Simulation summary

WVS2Se2 (space group Pm), neutral vanadium-on-tungsten antisite defect (site 2 of 2), 24 atoms per supercell, pure elements as reference by rVV10 => defect formation energy -0.2 eV
AuIn3, film with its surfaces parallel to the (100) planes, ca. 10 Å thick, outermost indium exchanged for copper by DFT-LDA => calculated band gap 0.0 eV
Ag4TeO5(001) (space group I4/m), 5.9-Å-thick slab by HISS (remark: doubtful: this k-mesh is coarse for a metal) => ionization energy 6.2 eV
In4Ga3P3As4 (space group Cm), Sn substituting for In (next to 3 As and 1 P), 1 in 12 by GGA-PBEsol (remark: doubtful) => substitution energy 0.5 eV
wurtzite zinc telluride, chromium replacing zinc (Cr_Zn), substitution level 1/18 by r²SCAN+rVV10 => net spin moment of the cell 4 μB, largest spin moment on one atom 3.813 μB
MgLa2Cu2 (space group P4/mbm) by r²SCAN => lattice constant a 7.974 Å, lattice constant c 3.872 Å, density 5.790 g/cm³, mean distance to the nearest neighbour 2.935 Å, shortest distance between two atoms 2.706 Å; vs measured: a = 7.921, c = 3.963 Å (X-ray diffraction)
CaPb2SnS4 (space group P2/m) by GGA-PBEsol => energy of formation -0.9 eV/atom
ZrRh (space group Cmcm) by HSE => calculated band gap 0.0 eV; vs measured: ZrRh (phase not stated): band gap 0 eV (a metal, no gap)
Li2O (space group P42/mnm), (100) surface, 10.7 Å film by rigid-ion Morse (force field) => surface energy 0.8 J/m2
Cu2Sb-type MnAlGe (space group P4/nmm), Pd substituting for Mn, 1 in 8 by GGA-PBEsol => density of states within about 0.4 eV of the Fermi level 0.561 states/eV per atom, spin polarisation near the Fermi level -34.60 %, net spin moment of the cell 10.91 μB, largest spin moment on one atom 1.700 μB
NbRh5In4 (space group P4/mmm) by r²SCAN => volume 16 Å³/atom
YFe4As2 (space group P42/mnm), silicon replacing arsenic (Si_As), substitution level 1/8 by r²SCAN => substitution energy 0.2 eV
TaMo3Si2Ge6 (space group Pm), neutral missing molybdenum atom (v_Mo) (next to 7 Ge and 2 Si), 24 atoms per supercell, pure elements as reference by r²SCAN+SOC (remark: doubtful: it includes the strain energy of another functional's geometry) => defect formation energy 3.1 eV
LaNi2Al3 (space group P6/mmm), strontium replacing lanthanum (Sr_La), substitution level 1/9 by GGA-PBEsol => density of states within about 0.4 eV of the Fermi level 0.648 states/eV per atom
ordered SnTe0.25S1.75, 2D form by AM05 (remark: doubtful) => electron affinity 5.4 eV
4Hb-TaSe2 (space group P63/mmc), Ni substituting for Ta (site 2 of 2), 1 in 12 by HSE => largest spin moment on one atom 1.244 μB